crystal  symmetry  case  method  result  expt.
ordered AlAs0.75Sb0.25  Cm  -  HSE06@PBE  calculated direct band gap 1.774 eV  -
LiMn2InTe4  I-42m  -  HSE  calculated direct band gap 2.539 eV; maximum site-projected spin moment 4.429 μ_B  -
LuPb2AsO6  P4/mmm  at 20 GPa  HSE  calculated direct band gap 1.259 eV  -
ordered W0.5Mo0.5Se2  -  two-dimensional (2D) nanosheet  GGA-PBEsol  calculated direct band gap 1.471 eV  -
RbAgI2  P-3m1  at 3 GPa  GGA-PBEsol  calculated direct band gap 2.411 eV  -
ordered In0.4Ga0.6P0.4As0.6  Cm  +1.5% biaxial strain in the (010) plane  HSE06@PBE  calculated direct band gap 0.933 eV  -
ordered Hf0.75Zr0.25O2  P-4m2  -  WC  calculated direct band gap 4.346 eV  -
K2PtC2  P-3m1  -  PW91  calculated direct band gap 1.075 eV  -
MoO3 (molybdenum trioxide)  Cmcm  at 4 GPa  GW (G0W0@PBE)  calculated direct band gap 1.430 eV  MoO3 (orthorhombic alpha-MoO3, Pnma): smallest direct gap = 3.2 eV (nanostructure, diffuse reflectance spectroscopy)
SiAs2O7  P63/m  -  HSE06@PBE  calculated direct band gap 5.116 eV  -
CdCaCl4  -  sheet  GGA-PBE  calculated direct band gap 4.103 eV  -
Sc3Y2N5  I4/mmm  -  HSE06+D3(BJ)-ATM  calculated direct band gap 1.135 eV  -